Simulation summary

HSE06 hybrid DFT predicts that ordered BaSn0.75Ge2.25 (space group Cm, monoclinic) (-1.6% [001] uniaxial strain) has an average volume per atom of 26.2 Å3/atom. SevenNet-0 (machine-learned potential) predicts that BaMg2Ag4 (space group I4/mmm) has an average volume per atom of 23.2 Å3/atom. In experiments on Ba2CaCu2Tl2O8 (I4/mmm) at ambient pressure, the volume is 14.52 Å³/atom (diffraction). r2SCAN meta-GGA predicts that Tl-2212 (Ba2CaCu2Tl2O8) (at 4 gigapascals) has an average volume per atom of 14.2 Å3/atom. r2SCAN meta-GGA gives TiTa2Nb4 (space group C2/m, monoclinic) an average volume per atom of 17.9 Å3/atom.